First-principles data

chalcopyrite zinc tin phosphide / r2SCAN0 / electronic permittivity 8.90; vs measured: electronic permittivity = 8.08 (chalcopyrite, 300 K)
orthorhombic Ba₂HgS₅ [Pnma, No. 62] / PBE+D3 / formation energy -1.2 eV per atom
orthorhombic GdSi (gadolinium monosilicide) [Pnma, No. 62] / PBE0 (remark: in its own antiferromagnetic order) / magnetic moment 0.0 μB per atom; vs measured: saturation moment per atom = 3.65 μB (single crystal, in a saturating field, 4.2 K, pulsed-field magnetization up to 40 T)
titanium aluminum carbide 312 MAX phase / r2SCAN+D3 (remark: without LO-TO splitting) / highest zone-center phonon 683 cm⁻¹; vs measured: highest zone-centre phonon = 658 cm⁻¹ (Raman scattering)
tetragonal rutile stannic oxide / BLYP / static dielectric constant 14; vs measured: static permittivity = 14 (cassiterite, natural mineral, dielectric-liquid separation method)
L12 ZrRh₃ / r2SCANh / formation energy -0.8 eV per atom
hcp thulium / optB88-vdW / volume 29 Å³ per atom; vs measured: volume = 30.10 Å³/atom (diffraction)
EuTiO3 [Pm-3m] / r2SCANh / elastic constant C33 373 GPa / elastic constant C44 117 GPa / elastic constant C66 117 GPa; vs measured: C44 = 116.3 GPa (cubic perovskite, single crystal, 288 K, resonant ultrasound spectroscopy)
chalcopyrite-type ZGP / LAK (remark: without LO-TO splitting) / highest zone-center phonon 391 cm⁻¹; vs measured: highest zone-centre phonon = 399 cm⁻¹ (optical phonon spectroscopy)
trigonal Ba₃Bi₂TeO₉ [P3̄c1, No. 165] / PBE0 / volume 16 Å³ per atom; vs measured: volume = 16.41 Å³/atom (diffraction)
orthorhombic K₃Cu₃Th₂S₇ [Cmcm, No. 63], structure relaxed at the r²SCAN level / B3LYP / calculated band gap 2.8 eV; vs measured: optical gap = 2.49 eV (at an unstated temperature, by optical spectroscopy)
Heusler Mn2VGa [Fm-3m] / vdW-DF2 / lattice constant a 5.928 Å; vs measured: a = 5.895 Å (polycrystal, 295 K, neutron diffraction)